We ran r2SCAN on Pt2Si3Ge [Pm] and found that its heat of formation is -0.39 eV atom⁻¹. We ran r2SCAN on In₂Al₄N₃Sb₃ [P3m1, No. 156] and found that its average volume per atom is 20.7 Å3/atom. When MgCdZn₂S₄ [P4̄2m, No. 111] is calculated with PET-OMAD-S (machine-learned potential), the softest optical mode frequency at q = 0 (negative if unstable) is 67.13 cm-1. We ran r2SCAN on BaGaAs [P3m1, No. 156] and found that its theoretical minimum direct band gap is 0.841 eV. We ran PET-OMAD-S (machine-learned potential) on LuAlB₂O₆ [R3̄, No. 148] and found that its K0 is 155 GPa. We ran MACE-MPA-0 (machine-learned potential) on Mg₃Pt₂In [P4/mmm, No. 123] (remark: without LO-TO splitting) and found that its highest Γ-point phonon frequency is 279 cm-1. We ran MGGAC on BeMn₃Te₄ [P3m1, No. 156] (keeping the BeCd₃Te₄ lattice) and found that its maximum site-projected spin moment is 4.554 μ_B. We ran rVV10 on PNO₂Cl₆ [C2/m, No. 12] and found that its heat of formation is -0.45 eV atom⁻¹. When Ti₂Mo₂S₅Se₃ [P3m1, No. 156] (strained +3.38% in shear between [112̄0] and [11̄00]) is calculated with r2SCAN+D3(BJ), the softest optical mode frequency at q = 0 (negative if unstable) is 16.17 cm-1. We ran optB88-vdW+U+SOC on Ba₄PtPd [C2/m, No. 12] and found that its density of states N(E) averaged over approximately EF ± 0.2 eV is 0.469 states/eV per atom. When HfZr₂TiO₈ [Cmm2, No. 35] is calculated with PET-OMAD-S (machine-learned potential), the GH is 66.31 GPa, the Hill Young's modulus EH is 179.9 GPa, the Poisson's ratio νH in the Hill approximation is 0.356, the polycrystalline longitudinal sound velocity is 6.931 km s⁻¹, the aggregate shear-wave velocity VS is 3.273 km s⁻¹ and the θD^el is 478.9 K. We ran PBEsol on LiNbO3-type magnesium metasilicate and found that its softest optical mode frequency at q = 0 (negative if unstable) is 268.4 cm-1, its mean high-frequency relative permittivity is 3.399, its lattice thermal conductivity at room temperature, averaged over x, y and z is 19.32 W m⁻¹ K⁻¹, its 300 K lattice thermal conductivity (LTC) transverse to the c axis is 19.50 W m⁻¹ K⁻¹, its κL along the c axis at room temperature is 18.95 W m⁻¹ K⁻¹ and its isotropic average of the lattice thermal conductivity tensor at room temperature in the absence of isotopic disorder is 19.62 W m⁻¹ K⁻¹. As measured, MgSiO3 (Pbca) has an electronic permittivity of 2.66 (along c, 60 K, polarised infrared reflectance). As measured, MgSiO3 (enstatite, Pbca) has a thermal conductivity of 4.5 W/(m K) (298 K, average of literature measurements, mostly 20-35 C) and a thermal conductivity of 4.34 W/(m K) (293 K). We ran r2SCAN on Mg₂OS [Pmmn, No. 59] (P = 2 GPa) and found that its average volume per atom is 13.5 Å3/atom. We ran AM05 on NiAgIn₄ [P4/mmm, No. 123] and found that its density of states N(E) averaged over approximately EF ± 0.2 eV is 0.378 states/eV per atom. When Mg₂HfZr₇Zn₂ [I4mm, No. 107] (uniaxial strain ε = +3% along [001]) is calculated with r2SCAN, the cell parameter a is 4.499 Å, the lattice parameter c is 25.94 Å, the crystallographic density Dx is 6.301 g/cc, the average nearest-neighbor distance ⟨dNN⟩ is 3.023 Å, the shortest Hf–X distance (X in the first shell) is 2.898 Å and the largest Hf–ligand distance in the first coordination shell is 3.182 Å. We ran r2SCAN on Cu₂CdSiSeSTe₂ [P1, No. 1] and found that its direction-averaged hole mass mh (harmonic mean) is 0.260 m0, its max. Γ phonon freq. (computed cell) is 441.9 cm-1 and its mixing enthalpy with respect to C2 Cu₂CdSiS₂Te₂ and C2 Cu₂CdSiSe₂Te₂ is 0.446 meV atom⁻¹.